Computed values

HISS gives NbPt2 in Immm, No. 71 (+2% uniaxial strain parallel to [010]) a DOS near E_F (about ±0.2 eV) of 0.386 states/eV per atom, a ⟨v_F⟩ of 8.455 10⁵ m/s, an energy difference ΔE with respect to the unstrained lattice of 4.525 meV atom⁻¹ and a uniaxial stress σ (positive in tension) of 4.921 GPa. r²SCAN0 predicts that AlSe4W in C2/m, No. 12 (remark: doubtful) has a theoretical direct band gap of 1.140 eV. DFT-r2SCAN predicts that L1₁-ordered CuPt has a cell length a of 2.723 Å, a unit-cell parameter c of 12.73 Å, a calculated density of 15.77 g/cc and a nearest-neighbor distance averaged over all atoms of 2.640 Å. Experiment gives CuPt (R-3m) a = 2.7, c = 12.9 Å (L1_1 (rhombohedral, ordered)). Experiment gives CuPt (rhombohedral mineral, R-3m) a density of 15.63 g/cm³ (calculated from X-ray cell). DFT-HSE06 predicts that AsCuSiTe in R3m, No. 160 has an atomic volume of 23.5 Å³/atom. PBEsol+D3 predicts that Au3Cs3P2 in R-3m, No. 166 (remark: without LO-TO splitting) has a highest phonon wavenumber at q = 0 (without LO–TO splitting) of 334 cm-1. MS-B86bl gives IrSi2Ti2 in P4/mbm, No. 127 a DOS near E_F (about ±0.2 eV) of 0.480 states/eV per atom. DFT-r2SCAN gives ordered MnS0.25Se0.75 in Cm, No. 8 (remark: not the ground state) an atomic volume of 25.1 Å³/atom. DFT-r2SCAN gives MoPt4 in I4/m a formation energy per atom of -0.28 eV/atom. MACE-MPA-0 (machine-learned potential) predicts that Lu2O4Pb in Cmcm, No. 63 (remark: doubtful: the cell is unstable against strain in DFT) has a polycrystalline shear modulus in the Voigt-Reuss-Hill approximation of 42.13 GPa, a modulus of elasticity (Hill average) of 112.1 GPa, a Poisson's ratio (Hill) of 0.331, a longitudinal wave velocity of the polycrystalline aggregate of 4.077 km/s, a transverse wave speed c_T in a polycrystalline solid of 2.050 km/s and a Θ_D (elastic) of 279.4 K. DFT-PBEsol gives HfNi2Si2 in I4/mmm, No. 139 a C33 of 297.4 GPa, a C44 of 100.4 GPa, a Poisson's ratio (Hill) of 0.308, a longitudinal wave velocity of the polycrystalline aggregate of 5.839 km/s, a transverse wave speed c_T in a polycrystalline solid of 3.073 km/s and a Θ_D (elastic) of 432.6 K. DFT-HSE06 gives InGa3Al4As8 in R3m an atomic volume of 23.6 Å³/atom. rSCAN predicts that InAlPAs in Pmm2 (+1% biaxial strain in the (001) plane) has an atomic volume of 24.3 Å³/atom. DFT (LDA) gives AlW5 in P4/mmm, No. 123 (remark: doubtful: it includes the strain energy of another functional's geometry) a formation energy per atom of 0.10 eV/atom. DFT-PBEsol predicts that niobium diarsenide in C2/m, No. 12 ((100)-plane biaxial strain: +1.5%) has an energy difference ΔE with respect to the unstrained lattice of 6.383 meV atom⁻¹ and a half-trace of the in-plane stress tensor (compression negative) of 3.737 GPa. DFT-PBEsol predicts that AsGa2InN2 in P3m1, No. 156 has a Θ_D (elastic) of 348.6 K. TM gives CaZn2Ga3 in P6/mmm a DOS near E_F (about ±0.2 eV) of 0.365 states/eV per atom. SevenNet-l3i5 (machine-learned potential) predicts that L1₂-ordered AgPt3 ((001)-plane biaxial strain: +1.6%) has an energy difference ΔE with respect to the unstrained lattice of 3.356 meV atom⁻¹ and a half-trace of the in-plane stress tensor (compression negative) of 1.969 GPa. DFT-PBEsol predicts that AsBe2Cs2P in P-6m2, No. 187 has an atomic volume of 24.6 Å³/atom. DFT-HSE06 predicts that BaTiS3 in C2/m (on the lattice of BaHfS3) has a theoretical bandgap energy of 0.89 eV. In experiments on unstrained BaTiS3 (quasi-1D hexagonal, P63cm), the band gap is 0.28 eV (optical absorption). r²SCAN+D3(BJ)-ATM gives CdS in R3m a static relative permittivity of 8.8. In the lab, CdS (P63mc) shows a static permittivity of 9.5 (single crystal, surface-wave substrate). DFT (LDA) gives CrMo2W in F-43m, No. 216 ((001)-plane biaxial strain: -1.5%) a frequency of the lowest Γ-point optical mode (negative values denote imaginary frequencies) of 184.4 cm-1. r²SCAN+SOC gives Co3Mo in Pm-3m, No. 221 a magnetic moment of 0.29 μ_B/atom. HISS+SOC gives Y4S4TeSe in C2/m a theoretical bandgap energy of 2.91 eV. PET-OMat-S (machine-learned potential) gives Ba2FeHfO6 in Fm-3m, No. 225 (remark: without LO-TO splitting) a highest phonon wavenumber at q = 0 (without LO–TO splitting) of 651 cm-1.